Calculations on joegoldsteinite (MnCr2S4) with RPBE yield a magnetization M of 0.86 μB per atom. As measured, it has a saturation moment per atom of 0.171 μB (spinel, canted Yafet-Kittel spin structure).
With r2SCAN+rVV10, we obtain for orthorhombic CuSe3Br (space group Pmna, #53) an energy required to separate the solid into free neutral atoms of 2.92 eV per atom.
With r2SCAN0, we obtain for L21 Ru2MnGe an a-axis length of 5.965 Å. Measurements on Ru2MnGe (Fm-3m) find a = 5.985 Å (powder).
Calculations on delta-YH2 (space group Fm-3m) with PBE yield an E_f of -0.71 eV per atom. In the lab, YH2 (Fm-3m) shows a formation enthalpy of -226 kJ/mol, or -0.781 eV/atom (from hydrogen-saturated metal and H2 gas, van't Hoff plot).
With r2SCAN, we obtain for hexagonal V2GeC (space group P63/mmc, #194) a shear modulus of a randomly oriented polycrystal of 107 GPa, a Young's modulus (isotropic average) of 271 GPa, an isotropic Poisson ratio ν of 0.263, an elastic constant C11 of 294 GPa, an elastic constant C12 of 126 GPa and an elastic constant C13 of 144 GPa.
With r2SCAN0, we obtain for diopside (CaMgSi2O6) (space group C2/c) an average volume per atom of 10.8 Å3/atom. As measured, CaMgSi2O6 (C2/c) has a volume of 10.98 Å³/atom (diffraction).
With LDA, we obtain for monoclinic Na2Ti3O7 (space group P21/m, #11) an a-axis length of 8.403 Å, a lattice constant b of 3.746 Å, a lattice parameter c of 9.004 Å and a β angle of 101.79 degrees.
Calculations on Ir3Ge7-type Mo3Sb7 with r2SCAN0 yield an a-axis length of 9.525 Å. Measurements on it find a = 9.568 Å (polycrystal, diffraction).